DFT results

- tetragonal HgPbS2 (P-4m2, #115), at a pressure of 2 GPa: HSE06 calculated smallest direct gap 1.638 eV
- beta-Al2TiO5 (Cmcm), +1.5% biaxial strain in the (100) plane: HSE06 calculated smallest direct gap 5.014 eV
- KNaYScS4 (P2/m): HISS calculated smallest direct gap 3.494 eV
- tetragonal Nb2FePtSn2 (I-42d, #122), -3% equibiaxial strain in (100): r2SCANh calculated smallest direct gap 1.257 eV, energy relative to the unstrained cell 34.05 meV/atom, mean in-plane stress, positive in tension -9.978 GPa
- orthorhombic Au2POF5 (Imm2, #44), with the lattice vectors of Ag2POF5: r2SCANh calculated smallest direct gap 2.148 eV
- rhombohedral RbScTe2 (R-3m, #166): HSE06 calculated smallest direct gap 2.295 eV
- AlGa2NO7 (Cm): optB88-vdW calculated smallest direct gap 2.798 eV
- cubic Li3VO4 (P-43m, #215): DSH calculated smallest direct gap 7.663 eV; vs experiment: Li3VO4 (Pmn21): optical gap 3.87 eV (single crystal, UV-visible transmission edge)